First-principles data

rhombohedral AsGaPSc (R3m) by GGA-PBEsol → cell volume per atom 24.1 Å^3/atom
zinc-blende Si₀.₅Ge₀.₅, +1% biaxial strain in the (001) plane by PET-OMat-S (machine-learned potential) → cell volume per atom 22.2 Å^3/atom
B1 scandium monoantimonide, -0.5% biaxial strain in the (110) plane by MACE-MPA-0 (machine-learned potential) → cell volume per atom 25.4 Å^3/atom [experimental value: unstrained ScSb (Fm-3m): volume = 24.87 Å³/atom (diffraction)]
NaCl-type potassium bromide, at 6 GPa by GGA-PBEsol → cell volume per atom 28.2 Å^3/atom [experimental value: KBr (Fm-3m) at ambient pressure: volume = 35.69 Å³/atom (diffraction)]
CuAu-ordered Ga₀.₅Al₀.₅N (P4̄m2) by SCAN → cell volume per atom 10.8 Å^3/atom
zinc-blende carborundum, -1% uniaxial strain along [001] by PET-OMAD-S (machine-learned potential) → cell volume per atom 10.3 Å^3/atom [experimental value: unstrained SiC (F-43m): volume = 10.35 Å³/atom (diffraction)]
CsAu (Pm-3m) by GGA-PBEsol → cell volume per atom 35.7 Å^3/atom [experimental value: volume = 38.60 Å³/atom (293 K, diffraction)]
AlBP2 (P-4m2), -1% uniaxial strain along [100] by GGA-PBEsol → cell volume per atom 15.6 Å^3/atom